First-principles data

vdW-DF-cx gives the (100) face of Au₈Zn₂Sn [C2/m] (film thickness 7.1 Å) a density of states within about 0.2 eV of the Fermi level of 0.267 states/eV per atom.

PBEsol gives the (10-10) surface of MgLaCu [P-62m] (13.2 Å film) a surface energy of 1.12 J/m².

r2SCAN+SOC predicts that the (100) face of HfCuSiAs [P4/nmm] (film thickness 5.4 Å) has a density of states within about 0.2 eV of the Fermi level of 0.679 states/eV per atom.

r2SCAN gives A15 V3Si [Pm-3n] (remark: doubtful: the cell is unstable against strain in DFT) an elastic constant C11 of 193.6 GPa, an elastic constant C12 of 211.2 GPa and an elastic constant C44 of 50.75 GPa. Experimentally, V3Si (Pm-3n) has a C11 of 233.6 GPa (A15, single crystal, 77 K), a C12 of 120.9 GPa (A15, single crystal, 298 K) and a C44 of 81 GPa (300 K).

r2SCAN gives PtPdNi2 [R-3m] a lattice constant a of 2.666 Å, a lattice constant c of 51.35 Å, a density of 13.20 g/cm³, a mean distance to the nearest neighbour of 2.540 Å and a shortest distance between two atoms of 2.455 Å.

r2SCAN+rVV10 predicts that the (100) face of AgZnAsO₄ [I-4] (film thickness 12.4 Å) has an electron affinity of 5.36 eV.

PET-MAD-S 1.6 (machine-learned potential) gives ZrGe₂N₄ [I-42d] a volume of 11.7 Å³ per atom.

r2SCAN+D3(BJ)-ATM predicts that the Bi_Te defect (site 1 of 2) in BaIn₂Te₄ [Cccm] (1 in every 16 substituted) has a net spin moment of the cell of 1 μB and a largest spin moment on one atom of 0.396 μB.

r2SCAN predicts that the (010) face of Mo₂AsS₂ [P2₁/m] (film thickness 7.9 Å) has a mean distance to the nearest neighbour of 2.356 Å, a distance between the film's outermost nuclei of 7.372 Å and a shortest distance between two atoms of 2.269 Å.

r2SCAN gives ordered Ba₀.₅Sr₀.₅RuO₃ [I-42m] a formation energy of -2.02 eV per atom.

r2SCAN+SOC gives the (110) face of YCuP [I4₁md] (film thickness 5.5 Å) an ionization potential of 3.45 eV.

r2SCAN gives the Bi_P defect in RbK₂P [Fm-3m] (1 in every 8 substituted) a lattice constant a of 8.080 Å, a mean distance from the doped site to its 8 nearest neighbours of 3.632 Å and a change in volume per atom of 3.596 %.

r2SCAN gives Cd substituting for Pd (next to 6 Al and 7 Pd) in Pd5Al3 [Pbam] (10% Cd) a lattice constant a of 5.460 Å, a lattice constant b of 10.67 Å, a lattice constant c of 4.056 Å, a mean distance from the doped site to its 13 nearest neighbours of 2.860 Å and a change in volume per atom of 3.187 %.

r2SCAN predicts that the (100) surface of Ti6C2N [P42/mnm] (9.9 Å film) has a mean distance to the nearest neighbour of 2.065 Å, a distance between the film's outermost nuclei of 8.984 Å and a shortest distance between two atoms of 1.973 Å.

PBEsol predicts that the (001) face of Ti₅Ni₆Al [Immm] (film thickness 17.9 Å) has a work function of 4.09 eV.

HSE06 gives a neutral Pd-on-Hf antisite in HfPd2Au [P4/mmm] (32-atom cell) a density of states within about 0.4 eV of the Fermi level of 0.257 states/eV per atom.

PBEsol predicts that HfZrMoGe2 [Cmmm] has a density of states within about 0.4 eV of the Fermi level of 0.365 states/eV per atom and an energy of mixing from Hf2MoGe2 and Zr2MoGe2 in the P4/mbm structure of -0.625 meV/atom.

PBEsol gives the (0001) face of MnFe₃ [P6₃/mmc] (film thickness 5.8 Å) (remark: doubtful) a density of states within about 0.2 eV of the Fermi level of 1.161 states/eV per atom, a spin polarisation near the Fermi level of -18.28 % and a largest spin moment on one atom of 2.372 μB.

AM05 gives LiReO3 [R3c] a density of states within about 0.2 eV of the Fermi level of 0.471 states/eV per atom.

r2SCAN+D4 gives the Vac_N× defect (site 1 of 2) in Al₄N₃P [Cmc2₁] (48 atoms/cell) a net spin moment of the cell of 1 μB and a largest spin moment on one atom of 0.058 μB.

HSE06 predicts that the Ge_Al defect (site 2 of 5) in ordered In₀.₃₇₅Al₀.₆₂₅P₀.₁₂₅As₀.₈₇₅ [Cm] (1 in every 15 substituted) (remark: doubtful) has a theoretical widest gap near the Fermi level of 0.742 eV.

HSE06 gives the W_Hf defect in Ca₂HfIr₃ [P6₃/mmc] (W doping level: 25%) a density of states within about 0.4 eV of the Fermi level of 0.436 states/eV per atom.

HSE06 gives the (010) face of B₅P₂AsSb₂ [Imm2] (film thickness 3.4 Å) an ionization potential of 5.43 eV.

rev-vdW-DF2 predicts that a neutral Au vacancy (site 4 of 4) in Pd2Au8Al [P-1] (33-atom cell, from the pure elements) (remark: doubtful: it includes the strain energy of another functional's geometry) has a formation energy of 0.55 eV.